Computed values

compound; symmetry; case; method; bulk modulus B [GPa]; lab value
NaRu3Si2; P6/mmm; -; PET-OMat-S (machine-learned potential); 149; -
cubic NbC (niobium monocarbide); Fm-3m, cubic; on the lattice of HfC; DFT (PBE); 184; unstrained NbC (NaCl type, Fm-3m): bulk modulus 311 GPa
rhombohedral MgGeO₃ (magnesium metagermanate); R-3, rhombohedral; on the lattice of MgTiO3; rigid-ion Morse (force field); 133; unstrained MgGeO3 (ilmenite, R-3): bulk modulus 195 GPa (diamond-anvil powder XRD)
orthorhombic SiSe₂ (silicon diselenide); Ibam, orthorhombic; on the lattice of SiS2; PBE+D3(BJ); 29; -
rhombohedral AlCuSSe; R3m, rhombohedral; -; PET-MAD-S 1.6 (machine-learned potential); 60; -
orthorhombic Sn₂LaKO₆; Amm2, orthorhombic; -; SevenNet-0+D3(BJ) (machine-learned potential); 142; -
antifluorite dirhodium phosphide; -; -; vdW-DF-cx; 240; -
Y2Pt2BiSb; R3m; -; PET-OMat-S (machine-learned potential); 94; -
Ga2Al5P2As5; R3m; -; PET-MAD-S 1.6 (machine-learned potential); 70; -
Sc4Ga3AlN8; P-4; -; PET-MAD-S 1.6 (machine-learned potential); 163; -
tetragonal NiFeMn₂; P4/mmm, tetragonal; -; MACE-MPA-0 (machine-learned potential); 131; -
MgZnIn4N4F4; F-43m; -; SevenNet-0 (machine-learned potential); 83; -
orthorhombic CoMnB₂; Pmn2₁, orthorhombic; -; PET-OMat-S (machine-learned potential); 275; -
Sn3N4; I-43d; -; MACE-MPA-0 (machine-learned potential); 111; Sn3N4 (γ, spinel, Fd-3m): bulk modulus 149 GPa (equation of state)
trigonal GaIn₂P₂Sb; P3m1, trigonal; -; PET-MAD-S 1.6 (machine-learned potential); 59; -
Sc2InAl2N5; R-3m; -; DFT (PBEsol); 221; -
orthorhombic Co₇Fe; Cmm2, orthorhombic; -; MACE-MPA-0 (machine-learned potential); 181; -
rhombohedral AlFeLa₂O₆; R-3, rhombohedral; -; PET-OMat-S (machine-learned potential); 64; -
rhombohedral Al₂SeS; R3m, rhombohedral; -; optB88-vdW; 31; -
bcc iron; Im-3m, cubic; -; DFT (PBE); 188; bulk modulus 160 GPa (bcc)
Nb3V2CN4; R-3m; -; PET-OMat-S (machine-learned potential); 275; -
tetragonal NbN (niobium mononitride); I4₁md, tetragonal; -; DFT (PBE); 314; NbN (hexagonal epsilon, P63/mmc): bulk modulus 373 GPa (ceramic, 300 K, ultrasonic measurements)
CdAl3; P-6m2; -; DFT-LDA; 79; -
orthorhombic RuSe₂ (ruthenium diselenide); Pnnm, orthorhombic; on the lattice of FeSe2; PET-MAD-S 1.6 (machine-learned potential); 239; -
cubic VMgO₃; Pm-3m, cubic; -; CHGNet 0.3.0 (machine-learned potential); 183; -
orthorhombic GeSi₉; Imm2, orthorhombic; -; Tersoff (force field); 95; -
rhombohedral Rh₃AgPt; R3m, rhombohedral; -; PET-OMAD-S (machine-learned potential); 229; -
Pd; Fm-3m; -; DFT (PBE); 171; bulk modulus 190 GPa (298 K)
B2 ZnCu; -; -; DFT (PBE); 114; bulk modulus 116.2 GPa (from measured elastic constants)
trigonal Al₃P₂As; P-3m1, trigonal; -; PET-OMAD-S (machine-learned potential); 95; -
trigonal Hg₂BeS₂Se; P3m1, trigonal; -; MACE-MPA-0 (machine-learned potential); 52; -
tetragonal AlCuMn₆; P4/mmm, tetragonal; -; MACE-MPA-0 (machine-learned potential); 114; -